Computed values

DFT-PBEsol gives B2 ScCu a volume of 16.6 A^3/atom. Measurements on it find a volume of 17.26 Å³/atom (diffraction).
DFT (LDA) gives ZrTiS2Se2 (P3m1) a volume of 20.9 A^3/atom.
PET-OMat-S (machine-learned potential) gives CaZn₂Al₂ intermetallic (#129) a volume of 19.7 A^3/atom.
DFT-HSE06 gives Ag₃VTe₄ (silver vanadium telluride) (#215) (-2% biaxial strain in the (110) plane) a volume of 33.5 A^3/atom.
PET-OMat-S (machine-learned potential) gives NbNi₅ intermetallic (#216) (at 2 GPa) a volume of 11.8 A^3/atom.
N12 predicts that ScGa₂AlN₄ (scandium gallium aluminum nitride) (#25) has a volume of 11.6 A^3/atom.
HSE12s gives Mg₂CuInSe₄ (magnesium copper indium selenide) (#8) a volume of 25.7 A^3/atom.
PET-OMat-S (machine-learned potential) predicts that ordered MgSe₀.₂₅Te₀.₇₅ (#65) has a volume of 25.2 A^3/atom.
DFT-PBEsol gives HgHfF₆ (mercury hafnium fluoride) (#225) a volume of 19.7 A^3/atom.
r2SCAN+D3(BJ)-ATM gives Ti₂Rh intermetallic (#139) a volume of 15.1 A^3/atom.
PET-OMAD-S (machine-learned potential) predicts that BaScAgS₂Se (#63) (at 1 GPa) has a volume of 22.6 A^3/atom.
DFT-HSE06 predicts that TlScTe₂ (thallium scandium telluride) (#160) has a volume of 32.0 A^3/atom.